| formula | space group | case | method | remark | result | measured |
|---|---|---|---|---|---|---|
| SrCo3B | Imma | - | HISS | doubtful: it relaxed to a cell whose proportions differ from the given one's by over 8% | calculated energy gap 0.00 eV | - |
| CSe2 | Cmce | at 0.5 GPa | rVV10 | - | volume 26.6 A^3/atom | - |
| rhombohedral BiFeO3 | R3c | -2% biaxial strain in the (11-20) plane | HSE06 | - | a-axis lattice constant 5.514 Å; c lattice constant 13.70 Å; D_calc 8.498 g/cm3; ⟨dNN⟩ 2.001 Å; shortest Bi–neighbor distance in the first coordination shell 2.238 Å; longest Bi–X distance (X = first-shell neighbor) 2.540 Å | unstrained BiFeO3 (R3c): density = 8.38 g/cm³ (bulk); unstrained BiFeO3 (rhombohedral perovskite, R3c): a = 5.581, c = 13.876 Å (powder, calcined at 800 C, multiphase sample, XRD Rietveld) |
| tetragonal LuLiSn2 | P4/nmm | - | WC | - | DOS near EF (about ±0.2 eV) 0.503 states/eV per atom | - |
| tetragonal MgPb4SSe4 | I4/m | +1% biaxial strain in the (001) plane, other dimensions held | HSE06 | doubtful: the k-points may have missed a band edge, or a crossing of bands | calculated Eg^dir 1.550 eV | - |
| trigonal Cd3Zn3Se5Te | P3m1 | +1.6% biaxial strain in the (0001) plane | r2SCAN | - | total energy per atom referenced to zero strain 3.629 meV/atom; average in-plane stress (tensile positive) 1.469 GPa | - |
| monoclinic ZrTa2SnSe8 | P2/m | - | r2SCAN | - | calculated energy gap 0.00 eV | - |
| W2Ru5Ni | Amm2 | +2% biaxial strain in the (001) plane | HSEsol | doubtful: the average over energy may be far from the value at the Fermi level itself, and can even change the other way | DOS near EF (about ±0.2 eV) 0.455 states/eV per atom | - |
| cubic Ca6CrSO7 | F-43m | - | r2SCAN | - | spin polarisation of the electronic states near the Fermi level 99.99 %; largest atomic spin magnetic moment 1.979 Bohr magnetons | - |
| BaNiGe2 | Cmcm | - | MACE-MPA-0 (machine-learned potential) | - | shear modulus (VRH average) 29.89 GPa; E_Hill 76.24 GPa; Poisson's ratio (Hill) 0.275; polycrystalline longitudinal sound velocity 3.888 km/s; polycrystalline transverse sound velocity 2.166 km/s; θD from elastic constants 255.3 K | - |
| hexagonal NbCo2 | P63/mmc | -4.5% biaxial strain in the (10-10) plane | r2SCAN | doubtful | volume 12.6 A^3/atom | unstrained NbCo2 (Fd-3m): volume = 12.95 Å³/atom (diffraction) |
| tetragonal ScSiGeTaO8 | I-4m2 | +2.4% biaxial strain in the (001) plane | r2SCAN | - | volume 11.2 A^3/atom | - |
| monoclinic FeS2I | C2/m | +1.5% biaxial strain in the (001) plane | PBEsol | - | DOS near EF (about ±0.4 eV) 0.840 states/eV per atom; largest atomic spin magnetic moment 0.465 Bohr magnetons; total energy per atom referenced to zero strain 4.271 meV/atom; average in-plane stress (tensile positive) 2.403 GPa | - |
| C22Cl14 | C2/m | - | PBEsol+D3(BJ) | - | calculated Eg^dir 1.810 eV | - |
| trigonal Ti2Ru | P-3m1 | - | RPA@PBEsol | doubtful: it includes the strain energy of another functional's geometry | E_form -0.45 eV per atom | - |
| triclinic Pt4PdFe7 | P-1 | - | EAM (force field) | without LO-TO splitting | ω_max(Γ) 269 cm-1 | - |
| tetragonal TaMn2Ga | P4/mmm | - | r2SCAN | doubtful: the run may have ended in a false, metastable or unconverged electronic or spin state | net spin moment 0.82 μ_B/atom | - |
| PbZnTe2 | P4/mmm | - | HSE06 | doubtful: it includes the strain energy of another functional's geometry | E_form -0.25 eV per atom | - |
| tetragonal RhPd4Zn5 | P4/mmm | +2% uniaxial strain along [001] | r2SCAN | - | calculated energy gap 0.00 eV | - |
| RuFeNi4 | Pmmm | - | PBEsol | - | a-axis lattice constant 2.507 Å; lattice parameter b 3.534 Å; c lattice constant 7.475 Å; D_calc 9.820 g/cm3; ⟨dNN⟩ 2.463 Å | - |
| tetragonal Hf4CoNi3Ge4 | I-42m | - | r2SCAN | - | D_calc 11.25 g/cm3; ⟨dNN⟩ 2.530 Å; a-axis lattice constant 5.360 Å; c lattice constant 12.73 Å; average distance from the Hf site to its 9 nearest neighbors 2.768 Å | - |
| Ag2MgSnSe2Te2 | C2 | - | r2SCAN | - | calculated energy gap 0.42 eV | - |
| Hf2Ni2AlAs | I-42d | +2% uniaxial strain along [001], other dimensions held | PBEsol | - | calculated Eg^dir 0.469 eV | - |
| orthorhombic Li2SiTe3 | Imm2 | - | PBEsol | doubtful: the gap is so narrow that the bands may be crossed or inverted | calculated Eg^dir 0.195 eV | - |
| Sc2SbS | Pmmn | - | HSE06 | - | volume 21.7 A^3/atom | - |
| tetragonal Fe4NiGa5 | P4/mmm | - | v2-sregTM | - | net spin moment 0.22 μ_B/atom | - |
| Ag3Rh3Ir6Al4 | Cm | on the lattice of Ag3Rh3Co6Al4 | r2SCAN | - | DOS near EF (about ±0.4 eV) 0.738 states/eV per atom | - |
| orthorhombic Pb3Zn2S2Te3 | Imm2 | - | BEEF-vdW | - | orientationally averaged effective hole mass (harmonic average) 0.519 m_e | - |
| triclinic C17H15NO4 | P1 | - | HSE06+D3(BJ) | - | electron band mass 4.02 m_e | - |
| phenanthrene (C14H10) | - | at 3 GPa | rVV10 | doubtful: the cell isn't fully relaxed | orientationally averaged effective hole mass (harmonic average) 1.652 m_e | - |
| trigonal AuAgIn2 | P3m1 | - | PBEsol | - | E_form 0.02 eV per atom | - |
| orthorhombic Ba3SrSn2O8 | Amm2 | - | r2SCAN | - | electron band mass 0.39 m_e | - |